First-principles data

rhombohedral ZrTe₂ (R-3m)
functional: r²SCAN+D3(BJ)
calculated Eg: 0.00 eV

orthorhombic Cd₂HgZnSe₃S (Pmm2)
functional: PBEsol+D3(BJ)
formation energy from the elements: -0.47 eV/atom

trigonal Mg₂Al₂Te₄Se (P-3m1), +0.5% axial strain in the [1-100] direction
functional: vdW-DF2
volume per atom: 31.4 Å^3/atom

trigonal MgScCu₂Ga₂ (P-3m1)
functional: DFT-PBEsol
second-order elastic constant C33: 126.9 GPa
second-order elastic constant C44: 36.90 GPa
Drude ħω_p (rms average over x, y and z): 5.725 eV
free-carrier plasma energy in the ab plane: 5.114 eV
bare c-axis plasma frequency ωp,c: 6.784 eV
ρ0λ averaged over transport directions: 10.94 10⁻¹⁶ Ω m²

monoclinic CuAuBi₃ (P2₁/m)
functional: DFT-HSE06
remark: doubtful
average DOS within approximately ±0.2 eV of the Fermi level: 0.387 states/eV per atom

Ti3S5Se (P3m1)
functional: r²SCAN+D3(BJ)
volume per atom: 19.6 Å^3/atom

orthorhombic Nb₃W₂ (Fmmm)
functional: PET-OMAD-S (machine-learned potential)
frequency of the highest optical mode at Γ in the computed cell: 227.7 cm^-1

orthorhombic AgZnCl₃ (Cmc2₁)
functional: DFT (LDA)
volume per atom: 21.0 Å^3/atom

rhombohedral SrPdCu₂ (R-3m), using the SrAgCu₂ cell parameters
functional: DFT-r2SCAN
remark: doubtful
average DOS within approximately ±0.2 eV of the Fermi level: 0.373 states/eV per atom

monoclinic NaAsH₂ (Cm)
functional: DFT-PBEsol
wavenumber of the lowest-lying optical phonon at the Brillouin zone centre (negative if imaginary): 74.67 cm^-1

monoclinic Ca₃S₂BrCl (Cm)
functional: r²SCAN-L
me*: 0.64 m₀

tetragonal Sn₃S₂Se (P4/mmm)
functional: revTPSS
calculated Eg: 0.00 eV

tetragonal ordered AlAs₀.₅Sb₀.₅ (P-4m2)
functional: LDA (VWN)
orientationally averaged effective hole mass (harmonic average): 0.177 m₀

Ti (Ibam)
functional: rev-vdW-DF2
average DOS within approximately ±0.2 eV of the Fermi level: 1.188 states/eV per atom

tetragonal Co₃NiGa₄Ge₄ (I-42m)
functional: PET-OMat-S (machine-learned potential)
remark: not the ground state
volume per atom: 14.7 Å^3/atom

rhombohedral CrPtS₂ (R-3m)
functional: HSE12s
remark: doubtful: it relaxed to a cell whose proportions differ from the given one's by over 8%
calculated Eg: 0.00 eV

rhombohedral La₂S₃ (R-3)
functional: RS-DDH
calculated Eg: 3.99 eV
lab value: La2S3 (phase not stated): band gap = 2.8 eV

Y2S2BrI (Pmm2)
functional: HSE06+D3(BJ)
calculated smallest direct gap: 3.529 eV
shear modulus (VRH average): 17.64 GPa
isotropic Young's modulus in the Voigt–Reuss–Hill (VRH) scheme: 43.51 GPa
Poisson's ratio (Voigt–Reuss–Hill average): 0.233

tetragonal Ti₆Nb₂PdPt₃ (I4mm)
functional: optB88-vdW
remark: doubtful: it includes the strain energy of another functional's geometry
energy relative to the composition-weighted average of Ti₃NbPd₂ and Ti₃NbPt₂ in their P4/mmm forms: -7.048 meV per atom

hexagonal Ti₆PtAs₂ (P-62m)
functional: PET-OMat-S (machine-learned potential)
bulk modulus K: 137 GPa

tetragonal Hf₂TiVN (P4/mmm), using the Hf₂TiTaN cell parameters
functional: DFT-HSE06
total magnetic moment per atom: 0.41 μB/atom

CrB-type YSi, -0.8% axial strain in the [100] direction
functional: DFT-HSE06
calculated Eg: 0.00 eV
lab value: unstrained YSi (Cmcm): band gap = 0 eV (metallic, no gap)

orthorhombic Ta₃CN₂ (Ima2)
functional: SCAN
average DOS within approximately ±0.4 eV of the Fermi level: 0.214 states/eV per atom

cubic PdCd (Pm-3m), using the PdIn cell parameters
functional: DFT-HSE06
remark: without LO-TO splitting
highest Γ-point phonon frequency: 152 cm^-1

tetragonal TiTaAu (P4/nmm)
functional: DFT-PBEsol
calculated Eg: 0.00 eV

Pd3In (Pm-3m), +0.75% biaxial strain in the (111) plane
functional: DFT-HSE06
mean Fermi speed: 5.227 10⁵ m/s
strain energy per atom: 1.341 meV per atom
average in-plane stress (σxx + σyy)/2 (tensile > 0): 1.746 GPa

MgCdZn2TeSe3 (Cm), +2.25% shear strain between [010] and [001]
functional: r²SCAN+D3(BJ)
⟨ε∞⟩: 6.126
directionally averaged long-wavelength refractive index: 2.475

D022-Mn3Ga (I4/mmm), +1% uniaxial strain along [001]
functional: DFT-r2SCAN
average DOS within approximately ±0.2 eV of the Fermi level: 0.529 states/eV per atom
mean Fermi speed: 3.360 10⁵ m/s
spin polarization ratio near the Fermi energy: -67.25 %
highest spin magnetic moment among all atomic sites: 3.798 μ_B
strain energy per atom: 0.459 meV per atom
longitudinal stress in uniaxial tension (+) or compression (−): 1.216 GPa
lab value: unstrained Mn3Ga (I4/mmm): ordered moment = 3 μB (powder, for Mn, neutron diffraction)

cubic Ba₂IrNiO₆ (Fm-3m), biaxially strained by +3% in the (001) plane
functional: PET-OMat-S (machine-learned potential)
strain energy per atom: 13.96 meV per atom
average in-plane stress (σxx + σyy)/2 (tensile > 0): 5.002 GPa

tetragonal Zr₃W₂ (I4/mmm), using the Ta₃W₂ cell parameters
functional: DFT-r2SCAN
mean distance to the closest neighbouring atom: 2.756 Å
mean distance between the Zr site and its first-shell neighbors: 2.966 Å

rhombohedral RaSrSTe (R3m), uniaxial ε_[0001] = +3%, ε⊥ = 0
functional: DFT-r2SCAN
mean distance to the closest neighbouring atom: 3.271 Å
min. Sr–1NN distance: 3.195 Å
longest Sr–X distance (X = first-shell neighbor): 3.360 Å

trigonal Co₂AlGe₂ (P-3m1)
functional: DFT-r2SCAN
ρ_calc: 7.285 g/cc
mean distance to the closest neighbouring atom: 2.375 Å
a: 4.021 Å
cell parameter along the c axis: 4.723 Å
average Al-site bond length (6 nearest neighbors): 2.437 Å